First-principles data

According to r2SCAN+D3(BJ)-ATM, orthorhombic ordered Rb0.5K0.5BrF [Cmcm] has a mean clamped-ion dielectric constant of 2.705 and a n_∞ (orientational average) of 1.645. According to HSEsol, hexagonal ScIr2Al3 [P6/mmm] (constrained to the YIr2Al3 lattice) has a D(E) averaged from about 0.2 eV below to about 0.2 eV above E_F of 0.475 states/eV per atom. According to DD-r2SCANH, Ruddlesden–Popper NaLaTiO4 has a calculated smallest valence-to-conduction band gap at the same k-point of 5.354 eV. At the TPSS level, Ni2GaAl [Fm-3m] shows a D(E) averaged from about 0.2 eV below to about 0.2 eV above E_F of 0.420 states/eV per atom and an avg. Fermi velocity v_F of 7.241 10⁵ m/s. According to DFT-r2SCAN, hexagonal Zr4AuInN2 [P-6m2] has a crystal density of 8.601 g cm⁻³, an average nearest-neighbor distance of 2.463 Å, an a-axis lattice constant of 3.307 Å, a c of 14.36 Å and an average of the 12 shortest interatomic distances from the In site of 3.214 Å. At the AM05 level, rhombohedral La6BiO12 [R-3] shows a D(E) averaged from about 0.4 eV below to about 0.4 eV above E_F of 0.890 states/eV per atom. At the HSE12s level, hexagonal SrCaNCl [P-6m2] shows a calculated smallest valence-to-conduction band gap at the same k-point of 3.368 eV. At the MACE-MPA-0 (machine-learned potential) level, tetragonal LaZn3Al [I4mm] shows a G_H of 34.30 GPa, a Young's modulus (Voigt–Reuss–Hill average) of 87.91 GPa, a C11 of 117.7 GPa, a C12 of 25.82 GPa, a C13 of 56.44 GPa and a C33 of 91.13 GPa. According to DFT-PBEsol, trigonal Co2Al2Si [P-3m1] (-1% strain applied along the [0001] axis) has a D(E) averaged from about 0.2 eV below to about 0.2 eV above E_F of 0.610 states/eV per atom, a strain energy of 1.153 meV/atom and a uniaxial stress σ (positive in tension) of -2.866 GPa. At the SevenNet-0 (machine-learned potential) level, orthorhombic Ag2In [Cmcm] ((001) biaxial strain, ε = -0.75%) shows a lowest ω_opt(Γ) (< 0 if imaginary) of 42.35 cm-1. According to DFT-HSE06, triclinic AgSnI3 [P1] has a calculated energy band gap of 1.83 eV. According to PET-OMAD-S (machine-learned potential), tetragonal ZrAgGa2 [P4/mmm] ((001) biaxial strain, ε = -1.5%) has a mean atomic volume of 16.8 Å³ per atom. According to DFT-PBEsol, trigonal MoSi2C3 [P3m1] has a mean atomic volume of 11.1 Å³ per atom. According to DFT-r2SCAN, monoclinic GaAlS3 [Cc] (+1% strain applied along the [001] axis) has a lowest ω_opt(Γ) (< 0 if imaginary) of 83.33 cm-1, a mean clamped-ion dielectric constant of 4.941 and a n_∞ (orientational average) of 2.223. At the r2SCAN+D3(BJ)-ATM level, Ba2GeO4 [Ama2] shows a lowest ω_opt(Γ) (< 0 if imaginary) of 55.22 cm-1, a mean clamped-ion dielectric constant of 3.357 and a n_∞ (orientational average) of 1.832. Measurements on Ba2GeO4 (orthorhombic, Pnma) find a refractive index of 1.87 (at 589 nm, greatest principal value). According to DFT-PBEsol, rhombohedral Cd3SnSeTe3 [R3m] (constrained to the Cd3ZnSeTe3 lattice) (remark: without LO-TO splitting) has an ω_max(Γ) of 188 cm-1. According to MACE-MPA-0 (machine-learned potential), NiSiO3 [R-3] (-2.25% uniaxial strain along [0001]) (remark: without LO-TO splitting) has an ω_max(Γ) of 782 cm-1. According to optB86b-vdW, Hf6NiSb2 [P-62m] has a D(E) averaged from about 0.2 eV below to about 0.2 eV above E_F of 0.616 states/eV per atom. At the r2SCANh level, orthorhombic MgSiPAs [I212121] shows a calculated energy band gap of 2.02 eV. According to PET-OMat-S (machine-learned potential), rhombohedral HgGa4Sb4Te [R3m] (-1% strain applied along the [11-20] axis) has a strain energy of 0.657 meV/atom and a uniaxial stress σ (positive in tension) of -0.662 GPa. At the DFT-HSE06 level, CsNO3 [Pmmn] (-1% biaxial strain in the (100) plane) shows a calculated energy band gap of 5.22 eV. At the SevenNet-0 (machine-learned potential) level, orthorhombic CaPtGe [Imm2] (under 4.5 GPa) shows a mean atomic volume of 19.4 Å³ per atom. Experimentally, CaPtGe (Pnma) at ambient pressure has a volume of 19.59 Å³/atom (diffraction). At the DFT-PBEsol level, rhombohedral ordered Cd0.2Zn0.8Se0.8Te0.2 [R3m] (under 1 GPa) shows a mean atomic volume of 24.1 Å³ per atom. At the optB88-vdW level, TaGeAs [I4mm] shows a formation enthalpy of -0.12 eV/atom.